Calculations on TiNbN<sub>2</sub> in C2/m with DFT-PBEsol yield an enthalpy of formation of -1.60 eV/atom. With DFT-PBEsol, we obtain for PdIrCo<sub>4</sub>Pt<sub>2</sub> in P2/m an enthalpy of formation of 0.04 eV/atom. With DFT-PBE, we obtain for PbSiCSn in R3m (remark: doubtful: it includes the strain energy of another functional's geometry) an enthalpy of formation of 0.41 eV/atom. With AM05, we obtain for Pd2Ni2SiGe3 in Pm (remark: doubtful: it includes the strain energy of another functional's geometry) an enthalpy of formation of -0.47 eV/atom. Calculations on WPBr in P-6m2 with rev-vdW-DF2 yield an enthalpy of formation of 0.10 eV/atom. With DFT-PBEsol, we obtain for Cs2Au2I3Cl3 in Fmm2 (remark: doubtful: it includes the strain energy of another functional's geometry) an enthalpy of formation of -0.98 eV/atom. Calculations on Ti<sub>4</sub>Y<sub>2</sub>O<sub>9</sub> in R3 with MACE-MPA-0 (machine-learned potential) yield an enthalpy of formation of -3.10 eV/atom. Calculations on ordered Al<sub>0.5</sub>Ga<sub>0.5</sub>P in P-4m2 (P-4m2 order with 22% unlike pairs) with SevenNet-l3i5 (machine-learned potential) yield an enthalpy of formation of -0.53 eV/atom. Experiment gives Ge3N4 (phase not stated) a formation enthalpy of -15.7 kcal/mol (298 K). With PET-MAD-S 1.6 (machine-learned potential), we obtain for β-germanium nitride an enthalpy of formation of -0.19 eV/atom. In the lab, LaCrO3 (Pnma) shows a formation enthalpy of -1536 kJ/mol (298.15 K, from solid-state cell emf measured at 875-1175 K). Calculations on hexagonal LaCrO3 in P6_3/mmc with DFT-PBE yield an enthalpy of formation of -2.54 eV/atom. Calculations on NbP in I41md with PET-OMat-S (machine-learned potential) yield an enthalpy of formation of -0.99 eV/atom. With DFT (LDA), we obtain for TaAlF<sub>5</sub> in Immm an enthalpy of formation of -2.74 eV/atom. Calculations on TlGaSb<sub>2</sub> in P-4m2 with DFT-r2SCAN yield an enthalpy of formation of -0.05 eV/atom. Calculations on Ni<sub>3</sub>SO<sub>6</sub> in R3 with LAK (remark: doubtful: it includes the strain energy of another functional's geometry) yield an enthalpy of formation of -1.19 eV/atom. Calculations on Hf<sub>2</sub>ZrGeO<sub>8</sub> in Pmm2 with DFT-r2SCAN (remark: doubtful: it includes the strain energy of another functional's geometry) yield an enthalpy of formation of -3.18 eV/atom. With DFT-PBEsol, we obtain for RbYTiO4 in I4mm an enthalpy of formation of -2.92 eV/atom. Calculations on ZrNiAl in P-62m with PET-OMat-S (machine-learned potential) yield an enthalpy of formation of -0.65 eV/atom. Calculations on Li<sub>2</sub>VNbO<sub>6</sub> in R-3 with DFT-PBE yield an enthalpy of formation of -2.36 eV/atom. With SevenNet-l3i5 (machine-learned potential), we obtain for Ba<sub>2</sub>SrZr<sub>3</sub>O<sub>9</sub> in P4/mmm an enthalpy of formation of -3.22 eV/atom. With DFT-r2SCAN, we obtain for ordered In<sub>0.5</sub>Ga<sub>0.5</sub>N in Cm (remark: doubtful: it includes the strain energy of another functional's geometry) an enthalpy of formation of -0.30 eV/atom. With DFT (LDA), we obtain for Pb<sub>3</sub>GeTe<sub>4</sub> in P4/mmm an enthalpy of formation of -0.26 eV/atom. With SevenNet-l3i5 (machine-learned potential), we obtain for CdCr2Te4 in Fd-3m an enthalpy of formation of -0.32 eV/atom. With DFT-PBEsol, we obtain for Sr<sub>3</sub>Hf<sub>2</sub>NbO<sub>9</sub> in P4/mmm an enthalpy of formation of -3.29 eV/atom. Calculations on GeHf<sub>2</sub>N<sub>4</sub> in I-42d with DFT-PBE yield an enthalpy of formation of -0.95 eV/atom. Calculations on an atomically thin sheet of ZrSnS<sub>2</sub>Se<sub>2</sub> with DFT (LDA) yield an enthalpy of formation of -0.83 eV/atom. With PBE+U, we obtain for SbNi<sub>6</sub>PO<sub>12</sub> in F-43m an enthalpy of formation of -1.55 eV/atom. With PET-OMat-S (machine-learned potential), we obtain for TiAlNb<sub>5</sub>Ru<sub>7</sub> in Amm2 an enthalpy of formation of -0.36 eV/atom. With SevenNet-0 (machine-learned potential), we obtain for rhombohedral NaBiF6 in R-3 an enthalpy of formation of -2.13 eV/atom. With DFT-PBE, we obtain for Mn<sub>6</sub>IrPd in P-6m2 (remark: doubtful) an enthalpy of formation of -0.07 eV/atom. As measured, Mg3Bi2 (P-3m1) has a formation enthalpy of -155 kJ/mol (La2O3 type (D5_2), 298 K). With DFT-PBE, we obtain for alpha-Mg3Bi2 in P-3m1 an enthalpy of formation of -0.20 eV/atom. With DFT-r2SCAN, we obtain for Zr<sub>2</sub>GeO<sub>6</sub> in P-3m1 an enthalpy of formation of -2.78 eV/atom. With DFT-r2SCAN, we obtain for AgCoSn in I4/mmm (remark: doubtful) an enthalpy of formation of 0.28 eV/atom.